Simulation summary

We ran DFT (LDA) on wolframite-type MgWO4 (P2/c) (+1% biaxial strain in the (001) plane) and found that its effective mass of electrons is 2.00 m_0.
When rhombohedral TaS$_2$ (R$\bar{3}$m, #166) is calculated with r2SCAN+D3(BJ), the average volume per atom is 19.6 Å^3/atom. Experimentally, TaS2 (Fmm2) has a volume of 35.06 Å³/atom (diffraction).
We ran r2SCAN+D3(BJ) on orthorhombic CuC$_2$N$_3$ (Cmcm, #63) (under +2.4% shear between [001] and [100]) and found that its absorption edge at α = 10 μm⁻¹ is 2.787 eV, its R at 589 nm is 17.53 %, its refractive index n (λ = 589 nm) is 2.441, its k at 589 nm is 0.000, its refractive index n (λ = 193 nm) is 1.605 and its k at 193 nm is 1.154.
When Ru2RhAl4 (R-3m) is calculated with optB86b-vdW, the ΔH$_f$ is -0.61 eV/atom.
When tetragonal MnGaSn (I4/mmm, #139) (in the ferromagnetic phase) is calculated with DFT-PBEsol, the ΔH$_f$ is -0.06 eV/atom.
We ran DFT (r2SCAN) on tetragonal EuMnAlIn$_2$ (P4/mmm, #123) (remark: doubtful; without LO-TO splitting) and found that its ω$_{max}$(Γ) is 432 1/cm.
When cubic perovskite SrNbO3 (Pm-3m) is calculated with BLYP, the ΔH$_f$ is -3.02 eV/atom.
We ran DFT (r2SCAN) on Hf3VMoC5 (Cm) and found that its DOS near E$_F$ (about ±0.2 eV) is 0.301 states/eV per atom.
When Mg2Sc2Co (I4/mmm) (at 2 GPa) is calculated with DFT-PBEsol, the relative volume variation is -3.102 %.
We ran HSE06+D3(BJ) on C26H18Se2 (P-1) (at 2 GPa) (remark: doubtful: the cell isn't fully relaxed; without LO-TO splitting) and found that its ω$_{max}$(Γ) is 3268 1/cm.
When hexagonal Mo$_4$AuGeC$_2$ (P$\bar{6}$m2, #187) (ε_[11$\bar{2}$0] = -1.6%, uniaxial) is calculated with r2SCAN+SOC, the DOS near E$_F$ (about ±0.2 eV) is 0.545 states/eV per atom.
When orthorhombic In$_2$Ga$_2$PAsSb$_2$ (Amm2, #38) is calculated with MACE-MPA-0 (machine-learned potential), the VRH shear modulus G is 22.72 GPa, the polycrystalline Young's modulus (Hill) is 59.18 GPa, the ν (Hill average) is 0.303, the theoretical Vickers hardness (H$_v$, empirical model) is 3.430 GPa, the v$_L$ (polycrystal) is 3.943 km/s and the transverse elastic wave velocity in the polycrystal is 2.097 km/s.
We ran DFT-PBEsol on Al3GaO4 (C2) (+1% biaxial strain in the (001) plane) (remark: doubtful) and found that its effective mass of electrons is 0.88 m_0.
When tetragonal CaIn$_2$S$_4$ (I422, #97) is calculated with LDA (VWN), the theoretical VBM–CBM gap is 1.84 eV. Measurements on CaIn2S4 (Fd-3m) find an optical gap of 2.03 eV (powder, direct, hydrothermal microspheres, UV-Vis DRS Tauc plot).
When monoclinic C$_{24}$F$_{16}$N$_2$ (P2$_1$/c, #14) is calculated with SevenNet-l3i5+D3(BJ) (machine-learned potential) (remark: without LO-TO splitting), the ω$_{max}$(Γ) is 1603 1/cm.
When zincblende MgSe (under +2.25% shear between [001] and [110]) is calculated with PBEsol+D3, the theoretical smallest valence-to-conduction band gap at the same k-point is 2.638 eV. As measured, unstrained MgSe (zinc blende, F-43m) has a band gap of 4.05 eV (300 K).
We ran r2SCAN+D3(BJ) on triclinic C$_8$H$_8$OSe$_2$ (P$\bar{1}$, #2) (at 0.5 gigapascals) (remark: doubtful) and found that its effective mass of electrons is 4.49 m_0.
We ran r2SCAN+D3(BJ) on monoclinic C$_{12}$H$_{16}$CdN$_2$S$_8$ (C2/m, #12) and found that its effective mass of electrons is 1.75 m_0.
When tetragonal Ni$_6$Zn$_2$N (P4/mmm, #123) is calculated with DFT (r2SCAN), the DOS near E$_F$ (about ±0.2 eV) is 0.693 states/eV per atom.
We ran DFT (r2SCAN) on trigonal LaEu$_2$Al$_6$Ge$_6$ (P$\bar{3}$1m, #162) and found that its total magnetic moment per atom is 0.94 Bohr magnetons per atom.
We ran HSE06+D3 on CO2 (Pnma) (at 4 GPa) and found that its relative volume variation is -22.47 %.
When monoclinic LiNb$_{13}$O$_{33}$ (C2/m, #12) (under +2.25% shear between [100] and [010]) is calculated with hybrid DFT (HSE06), the stress in shear is 0.399 GPa.
We ran DFT-PBEsol on rhombohedral Zn$_2$V$_3$MnO$_8$ (R$\bar{3}$m, #166) ((0001)-plane biaxial strain: -1.5%) and found that its average volume per atom is 10.2 Å^3/atom.
We ran SevenNet-0 (machine-learned potential) on tetragonal Fe$_6$CoPt$_2$Mn (P4mm, #99) (remark: without LO-TO splitting) and found that its ω$_{max}$(Γ) is 312 1/cm.
We ran AM05 on trigonal Sn$_2$BO$_3$Br (P321, #150) and found that its average volume per atom is 19.5 Å^3/atom.
When tetragonal GaAl$_4$As$_5$ (I$\bar{4}$m2, #119) is calculated with DFT-PBEsol (remark: doubtful), the effective mass of electrons is 0.32 m_0.
We ran DFT (r2SCAN) on CaLaLiIn (F-43m) and found that its average volume per atom is 29.6 Å^3/atom.
We ran DFT-PBEsol on BiO2 (C2/c) and found that its direction-averaged hole mass m$_h$ (harmonic mean) is 1.817 m_0.
We ran r2SCAN+rVV10 on HfWSe4 (P2/m) (+2.25% biaxial strain in the (001) plane) and found that its longest Hf bond length in the first coordination shell is 2.663 Å and its out-of-plane strain ε$_⊥$ for the (001) orientation is -1.299 %.
When orthorhombic Cr$_4$C$_3$O (Cmmm, #65) is calculated with hybrid DFT (HSE06), the total magnetic moment per atom is 1.23 Bohr magnetons per atom.
When monoclinic TiNb$_2$Si$_3$Ge$_3$ (C2, #5) is calculated with SOGGA11, the ΔH$_f$ is -0.46 eV/atom.
When monoclinic HfZr$_2$VTe$_8$ (P2/m, #10) is calculated with TM, the DOS near E$_F$ (about ±0.4 eV) is 0.427 states/eV per atom, the spin polarisation near the Fermi level is 40.54 % and the maximum spin magnetic moment on a single atom is 1.575 μB.